Computed values

Compound	Space group	Case	Method	Remark	Result	lab value
GeLu2TiO6	R3	-	MACE-MPA-0 (machine-learned potential)	-	bulk modulus 135 GPa	-
Ru2FeSn intermetallic	Fm-3m	(110) slab, t_film = 4.3 Å	r2SCAN meta-GGA	doubtful	work function 4.57 eV	-
2H-WS2	-	nanosheet, 2-layer-thick film	BLYP	-	ionization energy 5.13 eV	WS2 (R3m): ionisation energy = 5.74 eV (film, 1 layer)
GaAl2In3P3As3	Cm	(010) slab, t_film = 18.4 Å	DFT (PBEsol)	-	ionization energy 5.20 eV	-
B8N4As3P	R3m	-	DFT (PBEsol)	-	density 4.381 g/cm³; mean distance to the nearest neighbour 1.703 Å; lattice constant a 5.947 Å; lattice constant c 14.79 Å; mean distance from P to its 4 nearest neighbours 1.902 Å; mean distance from As to its 4 nearest neighbours 1.959 Å	-
Ni6AlSi	P4/mmm	-	DFT (PBE)	-	volume 11.1 Å³ per atom	-
Al6P3Sb2As	C2	-	PET-MAD-S 1.6 (machine-learned potential)	-	formation energy -0.49 eV per atom	-
aluminum hafnium zirconium carbide Al4HfZrC5	R3m	Vac_C^{×} center (site 1 of 5), 33 atoms per supercell, pure elements as reference	DFT (PBEsol)	-	formation energy 0.78 eV	-
MnP2SnS6	C2	nanosheet, 2-layer-thick film	rev-vdW-DF2	-	largest spin moment on one atom 4.207 μB	-
β-CrCsCl3	-	-	DFT (PBEsol)	not the ground state	formation energy -1.44 eV per atom	-
Ga3AsBi2	Cm	Ga_As^{×} center, 30 atoms per supercell, pure elements as reference	DFT-LDA	doubtful: it includes the strain energy of another functional's geometry	formation energy 1.00 eV	-
MnTe2	Pa-3	S substituting for Te, 1 in 16	DFT-LDA	-	lattice constant a 6.170 Å; mean distance from the doped site to its 3 nearest neighbours 2.368 Å; change in volume per atom -2.039 %	-
indium aluminum nitride InAl2N3	Cmc2_1	(110) slab, t_film = 4.9 Å	r2SCAN meta-GGA	-	surface energy 2.13 J/m²	-
beta-MoSi2	P6_222	-	DFT (PBEsol)	-	lattice constant a 4.580 Å; lattice constant c 6.574 Å; density 6.346 g/cm³; mean distance to the nearest neighbour 2.554 Å; shortest distance between two atoms 2.549 Å	a = 4.613 Å (C40), density = 6.32 g/cm³ (β, CrSi2 type)
MnPBr	Pca2_1	-	DFT (PBE)	not the ground state	lattice constant a 5.838 Å; lattice constant b 6.072 Å; lattice constant c 5.773 Å; density 5.382 g/cm³; mean distance to the nearest neighbour 2.355 Å; shortest distance between two atoms 2.242 Å	-
GeSb2STe3	-	sheet	revTPSS	doubtful	ionization energy 4.92 eV	-
tantalum niobium carbide Ta2NbC3	P-3m1	(10-10) slab, t_film = 8.2 Å	DFT (PBEsol)	-	surface energy 3.66 J/m²	-
CaSn intermetallic	Cmcm	(010) slab, t_film = 22.6 Å	DFT-LDA	-	mean distance to the nearest neighbour 3.032 Å; distance between the film's outermost nuclei 19.73 Å; shortest distance between two atoms 2.879 Å	-
In2GaAlP4	Pm	-	DFT-LDA	-	electron effective mass 0.12 electron masses	-
SnHfGeSiO8	Imm2	-	DFT (PBEsol)	-	calculated band gap 1.98 eV	-
monoclinic CoGe	C2/m	(100) surface, 17.4 Å film	optB86b-vdW	-	density of states within about 0.2 eV of the Fermi level 0.695 states/eV per atom	-
rock-salt InP	-	(110) slab, t_film = 3.9 Å	rev-vdW-DF2	-	surface energy 0.65 J/m²	InP (F-43m): surface energy = 0.86 J/m² ((110) face, fracture surface energy)
TaW5 intermetallic	P2/m	(100) slab, t_film = 8.2 Å	DFT-LDA	-	calculated band gap 0.00 eV	-
hafnium zirconium oxide HfZrO4	P2_1/m	(010) slab, t_film = 5.4 Å	DFT (PBE)	doubtful: the cell's symmetry or starting geometry may have kept it from a lower structure	electron affinity 2.25 eV	-